{"compound": "V4CP2", "space_group": "P-62m, No. 189", "system": "under uniaxial strain of -4.5% in the [11-20] direction, other dimensions fixed", "method": "PET-OMAD-S (machine-learned potential)", "strain energy per atom [meV/atom]": 28.43, "longitudinal stress in uniaxial tension (+) or compression (−) [GPa]": -18.68}
{"compound": "SnZr2NbO8", "space_group": "P-4m2", "method": "MACE-MPA-0 (machine-learned potential)", "mean atomic volume [Å^3/atom]": 12}
{"compound": "Mg3ZnS4", "space_group": "C2/m", "system": "-1.2% biaxial strain in the (010) plane", "method": "r2SCAN meta-GGA", "a-axis length [Å]": 11.95, "lattice constant b [Å]": 3.676, "unit-cell edge length c [Å]": 6.251, "crystal density [g/cm^3]": 3.272, "avg. NN distance rNN [Å]": 2.543, "distance from zinc to the closest atom in its first coordination shell [Å]": 2.533}
{"compound": "ZnIn2Se4", "space_group": "I-4", "system": "-1% biaxial strain in the (001) plane", "method": "PET-OMAD-S (machine-learned potential)", "lowest ω_opt(Γ) (< 0 if imaginary) [1/cm]": 64.70}
{"compound": "GaAl2BN4", "space_group": "Pm, No. 6", "method": "DFT (PBE)", "hole effective mass (harmonic mean over directions) [m_0]": 0.735}
{"compound": "AlInN2", "space_group": "P4/nmm", "system": "on the lattice of ScInN2", "method": "DFT (PBEsol)", "theoretical band gap [eV]": 0.5, "measured": "Al0.5In0.5N (alloy, wurtzite, P63mc): optical gap 2.56 eV (film, sputtered on sapphire, degenerate n-type 10^20-10^21 cm-3, Burstein-Moss shifted)"}
{"compound": "CdTi2GeO6", "space_group": "R3, No. 146", "method": "SevenNet-l3i5 (machine-learned potential)", "c11 [GPa]": 179.7, "c12 [GPa]": 93.70, "c13 [GPa]": 46.99, "c33 [GPa]": 77.05, "c44 [GPa]": -3.17}
{"compound": "Cr2V2O7", "space_group": "Ima2, No. 46", "method": "PBE+U", "maximum local spin moment [μB]": 3.710}
{"compound": "ordered SnS0.75Se1.25", "space_group": "Cm, No. 8", "system": "(100)-plane biaxial strain: +1%", "method": "DFT-LDA", "remark": "doubtful", "hole effective mass (harmonic mean over directions) [m_0]": 0.622}
{"compound": "IrAl2", "space_group": "Fm-3m", "method": "r2SCAN meta-GGA", "lowest ω_opt(Γ) (< 0 if imaginary) [1/cm]": 242.3}
{"compound": "cubic SrRuO3", "method": "DFT-LDA", "DOS within ~0.2 eV of EF [states/eV per atom]": 0.820, "spin polarization near the Fermi level [%]": 10.35, "maximum local spin moment [μB]": 0.577, "measured": "SrRuO3 (Pnma): ordered moment 1.4 μB (for Ru, neutron powder diffraction)"}
{"compound": "Sr2SnTiO6", "space_group": "Pmm2, No. 25", "method": "r2SCAN meta-GGA", "theoretical min. direct gap [eV]": 3.177}
{"compound": "ordered WS1.75Te0.25", "space_group": "P3m1, No. 156", "system": "uniaxial [11-20] strain of +3%", "method": "PBE+D3(BJ)", "average transverse strain [%]": -0.510}
{"compound": "wurtzite CuCl", "space_group": "P63mc", "system": "-1% uniaxial strain along [11-20]", "method": "GFN1-xTB (tight binding)", "theoretical band gap [eV]": 1.8, "measured": "unstrained CuCl (γ): band gap 3.4 eV (direct)"}
{"compound": "EuMg2Bi2", "space_group": "P-3m1, No. 164", "method": "SevenNet-l3i5 (machine-learned potential)", "mean atomic volume [Å^3/atom]": 32, "measured": "volume 30.90 Å³/atom (173 K, diffraction)"}
{"compound": "ordered CoGe0.4Si0.6", "space_group": "C2/m, No. 12", "method": "WC", "DOS within ~0.2 eV of EF [states/eV per atom]": 0.556, "spin polarization near the Fermi level [%]": -1.25, "maximum local spin moment [μB]": 0.548}
{"compound": "PtRhNiAl3", "space_group": "P3m1, No. 156", "method": "SevenNet-0 (machine-learned potential)", "c11 [GPa]": 198.3, "c12 [GPa]": 146.1, "c13 [GPa]": 133.3, "c33 [GPa]": 195.7, "c44 [GPa]": 2.04}
{"compound": "Ga2AlBN4", "space_group": "Cm, No. 8", "method": "DFT (PBE)", "a-axis length [Å]": 11.08, "lattice constant b [Å]": 3.046, "unit-cell edge length c [Å]": 5.286, "crystal density [g/cm^3]": 4.872, "avg. NN distance rNN [Å]": 1.753, "β (conventional cell) [degrees]": 117.0}
{"compound": "Mo3ReS8", "space_group": "Pmm2", "system": "-1.5% biaxial strain in the (010) plane", "method": "optB86b-vdW", "DOS within ~0.4 eV of EF [states/eV per atom]": 0.229}
{"compound": "gamma-AlH3", "system": "uniaxial [100] strain of -1%", "method": "vdW-DF", "strain energy per atom [meV/atom]": 0.228, "longitudinal stress in uniaxial tension (+) or compression (−) [GPa]": -0.722}
{"compound": "Ca2MnCoO6", "space_group": "P4/mmm, No. 123", "method": "PET-OMat-S (machine-learned potential)", "lowest ω_opt(Γ) (< 0 if imaginary) [1/cm]": 17.24}
{"compound": "montroydite (HgO)", "space_group": "Pnma", "system": "+2.25% shear strain between [001] and [100]", "method": "PBE+D3(BJ)", "lowest ω_opt(Γ) (< 0 if imaginary) [1/cm]": 35.71, "ε∞ (isotropic average)": 6.161, "mean long-wavelength refractive index": 2.482, "measured": "unstrained HgO (yellow, Pnma): refractive index 2.37"}
{"compound": "CoNi2Cu4", "space_group": "Imm2, No. 44", "system": "uniaxial [010] strain of +0.75%", "method": "DFT (PBE)", "magnetization M [μB per atom]": 0.3}
{"compound": "tetragonal PbTiO3", "space_group": "P4mm, No. 99", "system": "(110)-plane biaxial strain: -1.2%", "method": "r2SCAN meta-GGA", "hole effective mass (harmonic mean over directions) [m_0]": 0.520, "strain energy per atom [meV/atom]": 2.348, "average in-plane stress (tensile positive) [GPa]": -2.409}